{"formula": "dinickel silicide", "sg": "Pnma", "xc": "PBEsol", "a [angstrom]": 4.915, "lattice parameter b [angstrom]": 3.700, "lattice constant c [angstrom]": 7.008, "crystal density [g/cm3]": 7.582, "mean nearest-neighbor separation [angstrom]": 2.301, "minimum interatomic distance [angstrom]": 2.291, "measured": "a = 5.009 Å (powder, X-ray diffraction, on the paper's own axes), density = 7.4 g/cm³ (orthorhombic, 298 K)"}
{"formula": "InAlAsBi", "sg": "P3m1", "case": "Ga(Al) defect, 1-in-9 replacement", "xc": "PBE", "a [angstrom]": 4.455, "lattice constant c [angstrom]": 7.308, "average bond length at the dopant site (4 nearest neighbors) [angstrom]": 2.694, "change in average atomic volume [%]": 0.045}
{"formula": "ordered Sn0.5Ge0.5Se0.5Te0.5", "sg": "R3m", "case": "P(Te) defect, 1-in-7 replacement", "xc": "PBEsol", "a [angstrom]": 4.141, "lattice constant c [angstrom]": 20.49, "average bond length at the dopant site (3 nearest neighbors) [angstrom]": 2.527, "change in average atomic volume [%]": -3.225}
{"formula": "VNbO4", "sg": "Imm2", "xc": "PBEsol", "a [angstrom]": 3.946, "lattice parameter b [angstrom]": 6.144, "lattice constant c [angstrom]": 8.677}
{"formula": "MgAuGa", "sg": "P-62m", "case": "In(Au) defect (next to 6 Ga and 3 Mg), with 16.7% indium", "xc": "PBEsol", "a [angstrom]": 7.336, "lattice constant c [angstrom]": 3.511, "average bond length at the dopant site (9 nearest neighbors) [angstrom]": 2.859, "change in average atomic volume [%]": 4.462}
{"formula": "InGaAlN3", "sg": "P3m1", "case": "Cd(Al) defect, 1-in-4 replacement", "xc": "PBE", "a [angstrom]": 3.336, "lattice constant c [angstrom]": 8.217, "average bond length at the dopant site (4 nearest neighbors) [angstrom]": 2.232, "change in average atomic volume [%]": 3.475}
{"formula": "ordered GeS0.25Se0.5Te0.25", "sg": "Pm", "xc": "r2SCAN+rVV10", "a [angstrom]": 4.599, "lattice parameter b [angstrom]": 3.836, "lattice constant c [angstrom]": 11.01}
{"formula": "Hf5NbCN5", "sg": "P3m1", "case": "Zr substituting for Hf (site 4 of 5), 1 in 15", "xc": "PBE", "a [angstrom]": 3.221, "lattice constant c [angstrom]": 15.71, "average bond length at the dopant site (6 nearest neighbors) [angstrom]": 2.307, "change in average atomic volume [%]": 0.179}